Simulation summary

compound	space group	case	experimental value	theory	remark	magnetic moment per atom [μB/atom]
Cr3NiN	#115	cell parameters taken from Cr3PtN	-	OFR2	-	0.00
PbCuPt2O6	#65	-	-	LDA	-	0.00
UNiAs2	P4/nmm	-	-	r2SCAN	not the ground state	0.39
PtV2Se6	#12	magnetic moments reversed on every other (010) plane	-	r²SCAN+D3(BJ)	-	0.00
Ta2CrGe3C6	#156	cell parameters taken from Ta2TiGe3C6	-	MGGAC	-	0.22
EuMg5	#191	-	-	HSE06	-	1.21
Ba2FePbO6	Fm-3m	at 9 GPa	-	LAK	not the ground state	0.40
LaFeIrGa2	#119	cell parameters taken from LaFeIrSi2	-	r2SCAN	-	0.43
PtNi6Au	#123	-	-	r2SCAN	-	0.60
H2Mn2O3	P-3m1	on the lattice of H2Zn2O3	-	rev-vdW-DF2+SOC	-	1.38
Fe7InN2	Fm-3m	+1.5% biaxial strain in the (001) plane	-	HISS	doubtful	1.80
Mn2C	#58	ε = +1.6% along [010], all other strain components zero	-	PBEsol	-	1.07
SrCaNi4F12	#12	biaxial ε_∥ = -1%, (001) plane	-	r2SCAN	-	0.44
Hf3Mn2Co2	#12	-	-	BEEF-vdW	-	0.98
ErIrSi3	I4mm	-0.8% uniaxial strain along [001]	-	r2SCAN	-	0.52
SrMnCl4	#10	parallel (FM) spin order	-	HSE06	-	0.83
cubic BaFeO3	#221	-	saturation moment per atom = 0.7 μB (cubic perovskite, powder, in a saturating field, magnetisation)	LDA	-	0.70
PdCoNi4	#47	-	-	PBEsol	-	0.78
Fe2Ga2O5	#164	magnetic moments reversed on every other (11-20) plane	-	rVV10	-	0.00
Hf4Ru3Co	Pmmm	+1% biaxial strain in the (001) plane, other dimensions held	-	r2SCAN	-	0.16
FeMnCo2Pd8	#162	-	-	HSE06	-	1.12
V3Ga	P63/mmc	on the lattice of V3Sn	-	r2SCAN	-	0.54
CrAsSe	#29	up-down-up-down spin configuration	-	M06-SX	-	0.00
Fe2NiIrGe8	Immm	-	-	r2SCAN	-	0.14
ferrous pyrophosphate (Fe2P2O7)	#14	-	-	TASK	-	0.73
TiFe4In	#216	-	-	HSE06	doubtful	1.58
Sr2NiO3F	P4/nmm	-	-	LDA	-	0.13
K2MnBr4	I4/mmm	-	-	r²SCAN+rVV10	not the ground state	0.71
PrVOSe2	#12	biaxial ε_∥ = -0.5%, (001) plane	-	PBEsol	-	0.80
Ba2VO3H	#71	at a pressure of 12 GPa	-	r2SCAN	-	0.00
NpCuS2	#14	-	-	OFR2	-	1.00
MnHg3Se4	#215	biaxial ε_∥ = +0.5%, (111) plane	-	HSEsol	-	0.62